First-principles data

* GeSiS4 in I-4: PBEsol computed smallest direct gap 2.541 eV
* ordered Sn0.125Ge0.125Si0.75 in Pm, no. 6, +0.75% shear strain between [100] and [001]: HSE06 computed smallest direct gap 0.657 eV
* Pb2SnSe2Te in P3m1, no. 156: GW (G₀W₀@HSE06) computed smallest direct gap 0.672 eV
* Ga5PAs4 in I-4m2, +1.6% biaxial strain in the (001) plane: TM (remark: doubtful: the cell may not be fully relaxed) computed smallest direct gap 0.864 eV; vs experiment: unstrained Ga5PAs4 (alloy, F-43m): band gap 1.62 eV (300 K)
* MgGa2SiSb4 in I-42m, no. 121: r2SCAN computed smallest direct gap 0.572 eV
* B2NP in P-4m2, no. 115, +2% biaxial strain in the (001) plane: GFN1-xTB (tight binding) computed smallest direct gap 3.085 eV
* SnGeSi4 in I-4m2, -0.75% biaxial strain in the (001) plane: HSE06 computed smallest direct gap 0.887 eV
* indium gallium phosphide (In2GaP3) in I-4m2, no. 119, at 1 GPa: TASK computed smallest direct gap 2.001 eV